First-principles data

Sr2SnSe5 (space group P21212)
functional: LDA
calculated band gap: 0.80 eV

chalcopyrite silver indium ditelluride
functional: r²SCAN0
calculated band gap: 1.89 eV
experiment: band gap = 0.97 eV (chalcopyrite, 300 K)

Sr(NO3)2 (strontium dinitrate) (space group Pa-3)
functional: HSE06+D3
calculated band gap: 5.98 eV

LaOBr (lanthanum oxide bromide) (space group P4/nmm)
functional: r²SCAN0
calculated band gap: 6.38 eV
experiment: band gap = 5.35 eV (powder, diffuse reflectance)

Ag3CuS2 (space group I41/amd)
functional: LDA
calculated band gap: 0.00 eV
experiment: band gap = 1.05 eV (tetragonal, 298 K, direct, approximate value)

CsAg5Te3 (space group P42/mnm)
functional: HSEsol
calculated band gap: 0.53 eV

beta-sodium disulphide (space group P63/mmc)
functional: PBE0
calculated band gap: 3.08 eV

defect chalcopyrite HgGa2Se4 (space group I-4)
functional: HSE06, corrected for spin-orbit coupling
calculated band gap: 1.71 eV
experiment: band gap = 1.95 eV

Na2W2O7 (disodium ditungstate) (space group Cmce)
functional: r²SCAN, corrected for spin-orbit coupling
calculated band gap: 4.17 eV

Ag5SbS4 (space group Cmc21)
functional: HSEsol
calculated band gap: 1.49 eV
experiment: band gap = 1.62 eV (stephanite, powder, diffuse reflectance spectroscopy)

CuAl2O4 (space group Fd-3m)
functional: B3LYP
calculated band gap: 2.70 eV

tetragonal thallium indium telluride (space group I4/mcm), on the r2SCAN+rVV10 structure
functional: PBE0
calculated band gap: 1.51 eV
experiment: band gap = 0.86 eV (indirect)

cubic aluminum monophosphide
functional: B3LYP
calculated band gap: 2.99 eV
experiment: band gap = 2.45 eV (zincblende, 298 K, indirect)

Na2ZnSn2S6 (space group Fdd2)
functional: vdW-DF2
calculated band gap: 1.32 eV
experiment: band gap = 2.71 eV (orthorhombic)

orthorhombic bismuth orthotantalate, on the r2SCAN structure
functional: G0W0@PBE
calculated band gap: 4.42 eV
experiment: BiTaO4 (P-1): band gap = 2.77 eV (powder, UV-visible diffuse reflectance)

Ir2S3 (space group Pbcn)
functional: r²SCANh
calculated band gap: 1.72 eV